Simulation summary

HSE12 predicts that ScLi₃As₂ in No. 164 has a mean atomic volume of 15.8 Å³ per atom. PBEsol gives ZnLaCa in No. 107 (+0.8% axial strain in the [100] direction) a mean atomic volume of 29.1 Å³ per atom. LDA predicts that LiMgPdSn-type CoFeCrGe ((001) in-plane biaxial strain of +0.8%) has a mean atomic volume of 10.9 Å³ per atom. LDA predicts that PdN₂F₁₄ in No. 87 has a mean atomic volume of 10.6 Å³ per atom. PET-MAD-S 1.6+D3(BJ) (machine-learned potential) gives C₁₀H₄Cl₂N₂S in No. 2 (P = 6 GPa) a mean atomic volume of 10.0 Å³ per atom. As measured, C10H4Cl2N2S (P-1) at ambient pressure has a volume of 13.25 Å³/atom (299 K, diffraction). SCAN+rVV10 predicts that Nb3VSe8 in P-6m2 (remark: doubtful) has a mean atomic volume of 21.7 Å³ per atom. PBEsol predicts that Zn₃MnSr in No. 221 (remark: not the ground state) has a mean atomic volume of 21.2 Å³ per atom. PET-OMAD-S+D3(BJ) (machine-learned potential) gives CuHg2AlTe4 in Pmn21 (-1% uniaxial strain along [100]) a mean atomic volume of 29.3 Å³ per atom. PBEsol predicts that AuW₂Se₄ in No. 227 has a mean atomic volume of 21.2 Å³ per atom. PBEsol gives Al₄Ga₃BN₈ in No. 156 a mean atomic volume of 10.3 Å³ per atom. MS1 predicts that NaCl₃ in No. 166 (+0.5% axial strain in the [11̄00] direction) (remark: doubtful: the cells may differ in a second way, such as a distortion that only some of them made, so their differences needn't come from the stated change) has a mean atomic volume of 29.6 Å³ per atom. PBEsol predicts that Ge5Si7C4 in Pm has a mean atomic volume of 15.4 Å³ per atom. PBEsol predicts that Sb₂O₃ in No. 114 has a mean atomic volume of 15.2 Å³ per atom. Experimentally, Sb2O3 (Fd-3m) has a volume of 17.34 Å³/atom (diffraction). BEEF-vdW gives Cr₄Mo₂V₃ in No. 164 (P = 10 GPa) a mean atomic volume of 12.6 Å³ per atom. optB86b-vdW gives AlFe₇ in No. 225 a mean atomic volume of 11.5 Å³ per atom. MACE-MPA-0 (machine-learned potential) predicts that La₂P in No. 139 has a mean atomic volume of 26.8 Å³ per atom. PBEsol predicts that LaCuO3 in R-3c (+0.5% biaxial strain in the (0001) plane) has a mean atomic volume of 11.4 Å³ per atom. When unstrained LaCuO3 (R-3c) is measured, the volume is 11.54 Å³/atom (diffraction). PBEsol predicts that Ga₃In₃NP₄As in No. 1 ((010) in-plane biaxial strain of +1.5%) has a mean atomic volume of 21.6 Å³ per atom. PBEsol gives Al₅Co₄Mo in No. 123 ((001) in-plane biaxial strain of +2.4%) a mean atomic volume of 12.3 Å³ per atom. PBEsol+SOC gives CaLaSe2 in P4/mmm (-1.5% biaxial strain in the (001) plane) a mean atomic volume of 25.7 Å³ per atom. PET-OMAD-S (machine-learned potential) predicts that W₅Al in No. 12 has a mean atomic volume of 15.5 Å³ per atom. r2SCAN gives MnCuCo4Sn2 in P4/mmm (-0.75% biaxial strain in the (001) plane) (remark: doubtful: it relaxed to a cell whose proportions differ from the given one's by over 8%) a mean atomic volume of 13.2 Å³ per atom. GFN1-xTB (tight binding) gives Pd7Cu in Fm-3m a mean atomic volume of 15.5 Å³ per atom. LDA gives GeSnTe₂ in No. 123 a mean atomic volume of 27.7 Å³ per atom.